Calculated properties

ordered Mg1.5Zn0.5SiO4 (R-3m) by v2-sregTM -> mean electron mass 0.37 m_e
NiRh2 (Immm) by HSE06 (remark: doubtful: it includes the strain energy of another functional's geometry) -> energy of formation 0.11 eV/atom
TaTi5C4Si2 (P3m1) by SevenNet-l3i5 (machine-learned potential) -> elastic constant C44 113.9 GPa, Poisson's ratio (Hill average) 0.264, longitudinal speed of sound in a polycrystal 7.424 km/s, transverse speed of sound in a polycrystal 4.206 km/s, elastic Debye temperature 604.1 K
PbSi3CGe3 (Pmm2) by GFN1-xTB (tight binding) -> volume 21.4 Å³/atom
LaCu (P63/mmc) by HSE06 -> energy of formation -0.07 eV/atom
Cs2RuZnC6N6 (Fm-3m) by r²SCAN -> theoretical smallest direct gap 5.072 eV
Cu5Rh (Cmmm), +3.6% shear strain between [100] and [001] by r²SCAN+SOC -> density of states within about 0.2 eV of the Fermi level 0.439 states/eV per atom, energy relative to the unstrained cell 4.295 meV/atom, shear stress 3.125 GPa
Br3Cs2FHg (Immm) by PBEsol -> bulk modulus 18 GPa
tetragonal SrHfO3 (I4/mcm) by LC-ωPBE -> theoretical band gap 11.24 eV; vs measured: SrHfO3 (cubic perovskite, Pm-3m): band gap = 6.1 eV
PdPt2Zn4 (I4/mmm) by LDA -> volume 14.7 Å³/atom
As3Ba3In2P (C2), at 2 GPa by HSE06 -> longest distance from In to its first shell of neighbours 2.710 Å, change in volume -4.461 %
LaLuO8V2 (I-4m2) by CHGNet 0.3.0 (machine-learned potential) -> lowest optical phonon at the zone centre (negative if imaginary) 85.53 cm⁻¹
NaPSr (R-3m) by PET-OMat-S (machine-learned potential) -> elastic constant C44 17.18 GPa, Poisson's ratio (Hill average) 0.249, longitudinal speed of sound in a polycrystal 4.640 km/s, transverse speed of sound in a polycrystal 2.681 km/s, elastic Debye temperature 284.7 K
In3Ni2 (P-3m1), +1% biaxial strain in the (11-20) plane by r²SCAN -> theoretical band gap 0.00 eV
3C-CSi (F-43m), +0.5% biaxial strain in the (111) plane by PBEsol -> theoretical band gap 1.21 eV; vs measured: unstrained CSi (F-43m): band gap = 2.42 eV (2 K)
HfPd2Au (I4/mmm) by PBEsol -> volume 16.1 Å³/atom
Hf2Nb2Zn (I4/mmm) by PBEsol -> density of states within about 0.4 eV of the Fermi level 0.959 states/eV per atom, highest zone-centre vibration of the computed cell 221.5 cm⁻¹
BNb2Sb (P6_3/mmc) by r²SCAN -> energy of formation -0.53 eV/atom
BiLiSr (P6_3/mmc) by optB88-vdW -> energy of formation -0.96 eV/atom
Sr4Mg2BiAsSb2 (Pm) by HSE12s -> theoretical band gap 1.03 eV
In2N3Sc (P-3m1) by SevenNet-0 (machine-learned potential) -> bulk modulus 161 GPa
LuSc5N6 (P-3m1) by HSE06 -> energy of formation -2.05 eV/atom
L12 Pd3Pt by PET-OMat-S (machine-learned potential) -> lowest optical phonon at the zone centre (negative if imaginary) 127.4 cm⁻¹
ordered Zr0.75Hf0.25Si (Pm) by PBEsol -> bulk modulus 154 GPa
AuTa4 (I4/m) by MACE-MPA-0 (machine-learned potential) -> energy of formation 0.00 eV/atom
Sb2SnY (P4/mmm) by AM05 (remark: doubtful: the cell and its end members may not have kept one structure) -> energy of mixing from SnSb and YSb in the Fm-3m structure 116.1 meV/atom
MgZrSb (P4/nmm) by WC -> density of states within about 0.2 eV of the Fermi level 0.290 states/eV per atom
Cs2K2Mg4SbAs3 (I4mm) by r²SCAN+SOC -> energy of formation -0.80 eV/atom
SnSr (Cmcm) by PBEsol -> density of states within about 0.2 eV of the Fermi level 0.495 states/eV per atom, mean Fermi velocity 4.094 10⁵ m/s, Drude plasma energy (mean over directions) 2.761 eV, resistivity times mean free path, ρλ (mean over directions) 33.01 10⁻¹⁶ Ω m²
AgPt (P6_3/mmc) by r²SCAN -> volume 16.0 Å³/atom
AgCuAl6 (Fm-3m) by r²SCAN (remark: doubtful) -> density of states within about 0.2 eV of the Fermi level 0.397 states/eV per atom
FrInTe2 (P6_3/mmc) by PET-MAD-S 1.6 (machine-learned potential) -> elastic constant C44 14.46 GPa, Poisson's ratio (Hill average) 0.305, longitudinal speed of sound in a polycrystal 2.668 km/s, transverse speed of sound in a polycrystal 1.414 km/s, elastic Debye temperature 139.6 K